First-principles data

We ran HISS on trigonal La-Mg-Ag-In compound LaMgAg2In2 [P-3m1, No. 164] and found that its K0 is 62 GPa.

When MgZn5O6 [P-3m1] is calculated with DFT-LDA, the ⟨ε∞⟩ is 4.864 and the static refractive index n(0) averaged over directions is 2.205.

We ran HSE06 hybrid DFT on rock-salt indium(III) nitride ((110) in-plane biaxial strain of -2.4%) (remark: without LO-TO splitting) and found that its maximum zone-center phonon frequency (no LO-TO splitting) is 369 cm⁻¹. In experiments on InN (F-43m), the highest zone-centre phonon is 457 cm⁻¹ (film, Raman scattering).

When rhombohedral As2BaMg2O8 [R-3, No. 148] (4.5 GPa) is calculated with r2SCAN meta-GGA, the a-axis length is 4.967 Å, the lattice constant c is 22.17 Å, the theoretical density is 4.879 g/cm³, the avg. NN distance rNN is 1.828 Å, the min. Mg–1NN distance is 2.032 Å and the largest Mg–ligand distance in the first coordination shell is 2.066 Å.

When monoclinic sodium gold lead telluride (NaAuPbTe2) [P2/c, No. 13] is calculated with optB86b-vdW, the hole eff. mass (directional harmonic avg.) is 0.459 m_0.

When tetragonal Ti-Cu-Zn compound TiCuZn [P4mm, No. 99] is calculated with DFT (PBEsol), the ΔHf is -0.11 eV atom⁻¹.

When orthorhombic Ag2CdPbSe2Te2 [Fmm2, No. 42] is calculated with r2SCAN meta-GGA, the density of states within about 0.2 eV of the Fermi energy is 0.252 states/eV per atom.

We ran HSE06 hybrid DFT on triclinic AlGaHgS3Se [P1, No. 1] ((010) in-plane biaxial strain of -3%) and found that its calculated VBM–CBM gap is 2.50 eV.

When monoclinic AlAuO8Se2 [C2/m, No. 12] is calculated with DD-r²SCANH, the calculated VBM–CBM gap is 4.98 eV.

When orthorhombic cesium silver bromide (CsAg2Br3) [Immm, No. 71] is calculated with MS1, the volume per atom is 33.5 Å³ per atom.

When orthorhombic Nb-Mo-Pt-Al compound NbMoPtAl5 [Pmm2, No. 25] is calculated with MACE-MPA-0 (machine-learned potential), the modulus of rigidity (Hill average) is 66.11 GPa, the E_VRH is 174.2 GPa, the VRH Poisson's ratio is 0.318, the longitudinal sound velocity vl (polycrystalline) is 5.912 km s⁻¹, the vt (polycrystal) is 3.056 km s⁻¹ and the θD from elastic constants is 411.1 K.

We ran r²SCAN+D3(BJ)-ATM on tetragonal hafnium tin oxide (Hf3SnO8) [I-42m, No. 121] and found that its lowest Γ-point phonon frequency excluding acoustic modes (imaginary reported as negative) is 42.92 cm⁻¹, its ⟨ε∞⟩ is 4.671, its static refractive index n(0) averaged over directions is 2.161 and its birefringence (ne − no) is -0.093.

When orthorhombic Cr-Ag compound CrAg5 [Cmmm, No. 65] is calculated with r2SCAN meta-GGA (remark: without LO-TO splitting), the maximum zone-center phonon frequency (no LO-TO splitting) is 185 cm⁻¹.

When tetragonal MgPb2S2Se [I4/mmm, No. 139] is calculated with r2SCAN meta-GGA, the calculated VBM–CBM gap is 1.37 eV.

When MgZnO2 [Pmmn] (+3% biaxial strain in the (100) plane) is calculated with HSE06 hybrid DFT, the calculated minimum vertical band gap is 4.228 eV. Measurements on MgZnO2 (alloy, P63mc) find a band gap of 4.5 eV (film).

We ran r2SCAN meta-GGA on orthorhombic Ta-Ni compound TaNi5 [Cmmm, No. 65] (remark: without LO-TO splitting) and found that its maximum zone-center phonon frequency (no LO-TO splitting) is 275 cm⁻¹.

We ran DFT (PBEsol) on TaPt5 [Cmmm] (at 4 GPa) and found that its volume per atom is 15.1 Å³ per atom.

We ran HSE06 hybrid DFT on 3R-silver indium oxide ([11-20] axis strained uniaxially by -1%) and found that its lowest Γ-point phonon frequency excluding acoustic modes (imaginary reported as negative) is 81.21 cm⁻¹.

We ran r²SCAN+D3(BJ) on AlCl2I [C2/m] and found that its volume per atom is 34.1 Å³ per atom.

We ran r2SCAN meta-GGA on monoclinic ORb2Se2Zn2 [C2/m, No. 12] (uniaxially strained by +2% along [100], zero transverse strain) and found that its lowest Γ-point phonon frequency excluding acoustic modes (imaginary reported as negative) is 67.00 cm⁻¹, its ⟨ε∞⟩ is 4.347 and its static refractive index n(0) averaged over directions is 2.085.

When cubic Mg-Zr-Ni compound MgZrNi4 [F-43m, No. 216] is calculated with DFT (PBEsol), the lowest Γ-point phonon frequency excluding acoustic modes (imaginary reported as negative) is 116.8 cm⁻¹, the EPC constant λ is 0.118 and the electron mean free path λ (300 K) is 9.329 nm.

When orthorhombic Hf-Ti-Mo compound HfTi2Mo [Immm, No. 71] (at the lattice parameters of HfTi2Cr) is calculated with HSE06 hybrid DFT, the calculated VBM–CBM gap is 0.00 eV.

We ran rVV10 on antimonselite (antimony triselenide) ((010) in-plane biaxial strain of -2%) (remark: without LO-TO splitting) and found that its maximum zone-center phonon frequency (no LO-TO splitting) is 203 cm⁻¹. When unstrained Sb2Se3 (orthorhombic Pbnm, Pnma) is measured, the highest zone-centre phonon is 213.3 cm⁻¹ (single crystal, Raman spectroscopy).

When monoclinic strontium barium oxide (SrBaO4) [C2, No. 5] (at the lattice parameters of SrCaO4) is calculated with MVS, the calculated minimum vertical band gap is 3.194 eV.